DFT results

r2SCAN run on ScZrAl4 (F-43m) finished: B0 = 109 GPa
r2SCAN run on Ir4U3Ge4 (Immm, No. 71) (remark: the magnetic order is undecided) finished: site magnetic moment (max.) = 2.34 μB, net magnetization = 0.00 T, absolute spin polarisation at the Fermi level = 0.0 %, energy of the lowest non-ferromagnetic order relative to the ferromagnetic state = -8 meV per magnetic atom
the RPA on formation and cohesion (on PBEsol's orbitals) run on Rh2Si (Pnma) finished: random-phase-approximation (RPA) formation energy = -0.68 eV atom⁻¹, atomisation energy per atom within the random phase approximation (RPA) = 5.74 eV atom⁻¹
r2SCAN+U run on Ni3Li2F12 (R-3, No. 148) finished: density = 4.10 g/cm^3, energy relative to the most stable decomposition products = 26 meV atom⁻¹
r2SCAN run on CaAl2O4 (P2/m) finished: B0 = 155 GPa
PBE run on Hf2Tb3B10 (P6/mmm, No. 191) finished: B0 = 194 GPa
r2SCAN run on Mn3NaO4 (C2/m, No. 12) finished: magnetization M = 0.00 μB per atom
r2SCAN+D4 run on NbBr5 (C2/m) finished: cell volume per atom = 31.8 A^3/atom [measured: NbBr5 (P-1): volume 30.28 Å³/atom (215 K, diffraction)]
r2SCAN+rVV10 run on MnNi4Ge (F-43m) finished: magnetization M = 0.96 μB per atom
r2SCAN+rVV10 run on ReScMgO6 (P-1, No. 2) finished: B0 = 59 GPa
HSEsol run on NbS4 (P-1, No. 2) finished: cell volume per atom = 22.4 A^3/atom
r2SCAN run on Be3PbO4 (P-62c, No. 190) finished: cell volume per atom = 10.3 A^3/atom
PBE run on rutile magnesium fluoride (P42/mnm, No. 136) finished: modulus of rigidity = 49 GPa, Young's modulus = 125 GPa [measured: shear modulus 53.9 GPa, Young's modulus 140 GPa (single crystal)]
r2SCAN run on Mn5O6 (C2) (remark: the magnetic order is undecided) finished: site magnetic moment (max.) = 3.82 μB, net magnetization = 0.00 T, energy of the lowest non-ferromagnetic order relative to the ferromagnetic state = -124.8 meV per magnetic atom
r2SCAN+rVV10 run on Rb3KSe2 (P21/m) finished: density = 3.45 g/cm^3, energy relative to the most stable decomposition products = 0 meV atom⁻¹, cohesive energy Ec = 2.75 eV atom⁻¹
r2SCAN run on Co2Ni3Se5 (C2, No. 5) finished: site magnetic moment (max.) = 2.07 μB, net magnetization = 0.00 T, absolute spin polarisation at the Fermi level = 42 %
r2SCAN linear response run on CsMnFeTe3 (C2221) finished: magnon velocity from linear response = 24.7 km/s
r2SCAN+U+rVV10 run on TiTlCl3 (C2/m, No. 12) finished: formation energy from the elements = -1.60 eV atom⁻¹
a study of an altermagnet's splitting in HSE06 (with r2SCAN+U's k-mesh correction) run on FeICl (I212121, No. 24) (remark: from a coarse k-mesh) finished: average altermagnetic splitting ⟨ΔE⟩ from HSE06 = 0.053 eV
r2SCAN+U run on Cr2ScRb4F12 (Imma, No. 74) finished: cell volume per atom = 16.1 A^3/atom
PBE run on Ir2V (Immm, No. 71) finished: density = 17.09 g/cm^3, energy relative to the most stable decomposition products = 148 meV atom⁻¹, cohesive energy Ec = 7.05 eV atom⁻¹, density of states at the Fermi level = 0.96 per eV per atom
r2SCAN+rVV10 run on WFeO4Cl (P4/nmm, No. 129) finished: magnetization M = 0.00 μB per atom
r2SCAN0 run on NaLiB2F8 (C2/m, No. 12) finished: calculated smallest direct gap = 12.05 eV, density = 2.55 g/cm^3, energy relative to the most stable decomposition products = 1 meV atom⁻¹
r2SCAN+rVV10 run on KSnCl3 (potassium trichlorostannate) (P213, No. 198) finished: cell volume per atom = 33.3 A^3/atom